First-principles data

| compound | space group | case | method | remark | result | lab value |
|---|---|---|---|---|---|---|
| palladium dioxide (PdO2) | I41/amd | - | LDA | doubtful: it includes the strain energy of another functional's geometry | energy difference ΔE vs. the rutile-type polymorph 183.1 meV/atom | - |
| In2TlScBr6 | Fm-3m | at 8 GPa | PBE | - | calculated energy band gap 1.3 eV | - |
| ZrSiC2 | P63mc | +1.5% biaxial strain in the (0001) plane, other dimensions held | LDA | - | calculated lowest direct band-gap energy E_dir 0.894 eV | - |
| Hf5ZrN6 | P-6m2 | at 4 GPa | LDA | - | calculated energy band gap 0.0 eV | - |
| Ca2WTeO8 | I-4 | - | SevenNet-0 (machine-learned potential) | - | compression modulus 69 GPa | - |
| ordered W0.75Mo0.25Se1.75Te0.25 | P3m1 | - | rev-vdW-DF2 | - | volume 21 A^3/atom | - |
| ordered W0.25Mo0.75 | Cmmm | -3% uniaxial strain along [010] | PET-OMAD-S (machine-learned potential) | - | volume 15 A^3/atom | - |
| Hg3Zn3S5Se | P3m1 | +2% biaxial strain in the (0001) plane, other dimensions held | HSE06 | - | calculated energy band gap 0.6 eV | - |
| InZnSiN3 | Cc | +2.4% biaxial strain in the (001) plane | PBEsol | - | electron effective mass 0.21 m0 | - |
| CaZnGeSe3 | P-6 | - | PET-OMat-S (machine-learned potential) | - | lowest Γ-point phonon frequency excluding acoustic modes (imaginary reported as negative) -132.3 cm⁻¹ | - |
| rock-salt potassium bromide | - | - | WC | - | ΔE_f -1.8 eV atom⁻¹ | formation enthalpy -394 kJ/mol (298 K) |
| strontium digermanide (SrGe2) | P-3m1 | - | PET-OMAD-S (machine-learned potential) | - | ΔE_f -0.5 eV atom⁻¹ | - |
| MgHg5S3Se3 | P3m1 | - | SevenNet-0 (machine-learned potential) | - | ΔE_f -0.4 eV atom⁻¹ | - |
| rock-salt lutetium monosulfide | - | - | PBEsol | - | DOS near E_F (about ±0.2 eV) 0.411 states/eV per atom; mean carrier speed at the Fermi energy 9.543 10⁵ m/s | - |
| Co3Ni3PdZn | P4mm | - | AM05 | - | calculated energy band gap 0.0 eV | - |
| WPN3 | Amm2 | -1% biaxial strain in the (010) plane | PBEsol | - | unit cell dimension a 2.728 angstrom; lattice parameter b 5.384 angstrom; c lattice constant 8.965 angstrom; mass density 6.478 g/cm3; mean nearest-neighbor separation 1.703 angstrom; shortest bond length from W to its first coordination sphere 1.998 angstrom | - |
| rhombohedral perovskite potassium niobate | - | +2% biaxial strain in the (0001) plane, other dimensions held | CHGNet 0.3.0 (machine-learned potential) | - | strain energy 7.559 meV/atom; direction-averaged in-plane stress σ_ip (positive for tension) 4.135 GPa | - |
| CsCu2I3 | Cmcm | - | PBEsol | - | electron effective mass 0.25 m0 | - |
| In2GaAl3N6 | Cm | +0.75% biaxial strain in the (001) plane | PBEsol | - | unit cell dimension a 12.11 angstrom; lattice parameter b 3.271 angstrom; c lattice constant 7.672 angstrom; mass density 5.253 g/cm3; mean nearest-neighbor separation 1.944 angstrom; shortest bond length from N to its first coordination sphere 1.883 angstrom | - |
| MnFePdNi5 | Immm | -1.2% biaxial strain in the (010) plane | MACE-MPA-0 (machine-learned potential) | - | strain energy 4.145 meV/atom; direction-averaged in-plane stress σ_ip (positive for tension) -4.678 GPa | - |
| CuPt-ordered InGaP2 | R3m | at 1 GPa | PBE | - | calculated energy band gap 0.8 eV | Ga0.5In0.5P (CuPt-ordered, R3m) at ambient pressure: band gap 1.85 eV (298 K, ordered alloy, smallest gap observed) |
| MgCu2N2 | P-3m1 | - | PBE | - | compression modulus 120 GPa | - |
| ordered CdS0.25Se0.25Te0.5 | P3m1 | -1% uniaxial strain along [0001] | GW (G0W0 from PBE) | - | calculated energy band gap 0.8 eV | - |
| ordered W2Ga0.5Al0.5C | P-6m2 | +1% uniaxial strain along [0001] | PBEsol | - | calculated energy band gap 0.0 eV | - |
| NiCo2Si3 | P4/mmm | - | PET-OMat-S (machine-learned potential) | - | ΔE_f -0.4 eV atom⁻¹ | - |
| CuPt-ordered In0.5Ga0.5Sb | - | - | PBE+D3(BJ) | without LO-TO splitting | maximum zone-center phonon frequency (no LO-TO splitting) 203 cm⁻¹ | - |
| α-ZrSi | Pnma | - | PBEsol | - | volume 17 A^3/atom | volume 17.41 Å³/atom (diffraction) |
| MnNiP2S6 | C2 | - | HSE03 | - | largest local spin magnetic moment μ_spin 4.421 Bohr magnetons | - |
| CuAl3 | C2/m | +2.4% uniaxial strain along [100], other dimensions held | MACE-MPA-0 (machine-learned potential) | - | lowest Γ-point phonon frequency excluding acoustic modes (imaginary reported as negative) 61.69 cm⁻¹ | - |
| anti-CdCl2-type cesium oxide | R-3m | -3.6% biaxial strain in the (0001) plane, other dimensions held | MS2 | - | direction-averaged hole mass m_h (harmonic mean) 2.208 m0; strain energy 9.690 meV/atom; direction-averaged in-plane stress σ_ip (positive for tension) -1.278 GPa | - |
| ordered NiAl0.75In0.25 | Im-3m | - | PET-OMat-S (machine-learned potential) | - | G_VRH 60.86 GPa; E_VRH 160.6 GPa; C11 184.5 GPa; C12 129.8 GPa; C44 103.0 GPa; Voigt-Reuss-Hill Poisson ratio ν_VRH 0.319 | - |
| ordered Sn0.5Ge0.5O2 | Cmmm | - | GW (G0W0 from PBE) | - | calculated energy band gap 2.1 eV | - |